| crystal | space group | system | method | remark | result | experiment |
|---|---|---|---|---|---|---|
| SnPb4S3Te2 | Cm | neutral Pb vacancy (site 2 of 4), 30-atom cell | r2SCAN | doubtful | net μ_spin per cell 0.444 μ_B; maximum site-projected spin moment 0.027 μ_B | - |
| ZrTiSe₂Te₂ | Pm, no. 6 | - | PBE+D3(BJ) | - | average layer-to-layer distance 6.251 angstrom | - |
| CdHgZnTe3 | P1 | - | PET-MAD-S 1.6 (machine-learned potential) | - | bulk modulus 41 GPa | - |
| (0 0 1) TeSe surface | P4/mmm, no. 123 | film thickness 9.4 Å | PBE+D4 | - | mean density of states in a window of roughly ±0.2 eV centred on EF 0.545 states/eV per atom | - |
| VSnSe₄ | C2/m, no. 12 | - | PBE+D3(BJ) | - | volume per atom 22.3 Å³/atom | - |
| CsK₃P₂O₆F₂ | Pmn2₁, no. 31 | - | HSE06@PBE | - | calculated E_gap 6.22 eV | - |
| (0 0 1) tetragonal calcium tungsten oxide surface | - | film thickness 5.8 Å | HSE06@PBE | - | EA 2.67 eV | - |
| CsK₃Na₄Se₄ | P-43m, no. 215 | - | PBEsol+D3 | - | harmonic mean of the directional hole effective masses 2.946 m_0; maximum zone-centre vibrational frequency of the computational cell 180.9 cm^-1 | - |
| In₅GaN₆ | Pmm2, no. 25 | N-site O (site 2 of 4), substitution level 1/12 | PBE | - | energy of substitution -2.49 eV | - |
| ditungsten boride (W₂B) | I4/mcm, no. 140 | (001) biaxial strain, ε∥ = -2% | PBE | - | mean density of states in a window of roughly ±0.4 eV centred on EF 0.545 states/eV per atom | - |
| Ge₃Si₅ | Amm2, no. 38 | neutral interstitial Si, biaxially strained by +4.5% in the (001) plane, supercell of 32 atoms, germanium-rich | LDA | doubtful: it includes the strain energy of another functional's geometry | formation enthalpy 2.54 eV | - |
| hafnium orthosilicate (HfSiO₄) | Cmmm, no. 65 | (0 1 0) slab, film thickness 9.8 Å | PBE | - | EA 5.92 eV | - |
| Mo₃Se₅Te | Cm, no. 8 | sheet, 1 monolayer | optB86b-vdW | doubtful: it includes the strain energy of another functional's geometry | formation energy from the elements -0.52 eV atom⁻¹ | - |
| (10-10) δ′-niobium mononitride surface | - | film thickness 10.2 Å | PBE | - | mean density of states in a window of roughly ±0.2 eV centred on EF 0.502 states/eV per atom | - |
| A-type Lu2O3 | P-3m1 | (0001) surface, 17.2 Å film | PBE | - | calculated E_gap 3.73 eV | bulk Lu2O3 (cubic, Ia-3): band gap 5.8 eV |
| L12 TiZn₃ | - | - | PBEsol | - | mean density of states in a window of roughly ±0.2 eV centred on EF 0.765 states/eV per atom; mean carrier speed at the Fermi energy 3.670 10⁵ m/s | - |
| PbGeSSe | Pmn2₁, no. 31 | - | PBEsol | - | formation energy from the elements -0.38 eV atom⁻¹ | - |
| InGaN₂ | R3m, no. 160 | neutral interstitial In, pure-element reservoirs, 28-atom supercell | PBEsol+D3(BJ) | doubtful: it includes the strain energy of another functional's geometry | formation enthalpy 4.70 eV | - |
| Se₇S | Cm, no. 8 | - | rev-vdW-DF2 | - | mean density of states in a window of roughly ±0.4 eV centred on EF 0.498 states/eV per atom; ΔE_mix vs. Pbam Se and Pbam S 13.39 meV atom⁻¹ | - |
| CoNiAsSb | P3m1, no. 156 | - | SevenNet-l3i5 (machine-learned potential) | - | min. optical phonon freq. at Γ (imag. as negative) 91.09 cm^-1 | - |
| 1T-titanium diselenide | P-3m1, no. 164 | - | LDA | - | volume per atom 20.1 Å³/atom | volume 21.60 Å³/atom (diffraction) |
| Ba3SrZr4O12 | Pm | - | PBE | doubtful | harmonic mean of the directional hole effective masses 2.074 m_0 | - |
| (0 1 0) Cd₂ZnSeTe₂ surface | Imm2, no. 44 | film thickness 8.7 Å | PBE | doubtful: it includes the strain energy of another functional's geometry | surface formation energy 0.27 J m-2 | - |
| (11-20) MgZn₂Se₃ surface | P3m1, no. 156 | film thickness 4.1 Å | LDA | - | EA 3.57 eV | - |
| (0 1 0) RuTiO₄ surface | Cmmm, no. 65 | film thickness 6.7 Å | PBE | - | WF 5.76 eV | - |
| (0 1 0) RuNiGe₂ surface | Pmc2₁, no. 26 | film thickness 18.5 Å | r2SCAN | doubtful | mean density of states in a window of roughly ±0.2 eV centred on EF 0.343 states/eV per atom | - |
| (1 0 1) α-tellurium dioxide surface | - | film thickness 8.1 Å | PBEsol | - | IP 6.05 eV | - |
| CdZnO2 | R3m | (11-20) surface, 10.1 Å film | PBEsol | - | surface formation energy 0.74 J m-2 | - |
| TaWSe₄ | P-3m1, no. 164 | Se-site As (site 4 of 4), substitution level 1/24 | r2SCAN+D3(BJ) | - | energy of substitution 1.76 eV | - |
| (1 1 0) LiNiAl₂ surface | Fm-3m, no. 225 | film thickness 8.3 Å | PBEsol | - | mean density of states in a window of roughly ±0.2 eV centred on EF 0.390 states/eV per atom | - |
| 4H-tin(IV) sulfide | P6₃mc, no. 186 | sheet, 1 monolayer | PBE+D3 | - | EA 5.18 eV | SnS2 (P-3m1): electron affinity 4.2 eV |
| (1 0 0) CaCoNiAs₂ surface | I-4m2, no. 119 | film thickness 6.0 Å | WC | - | WF 3.70 eV | - |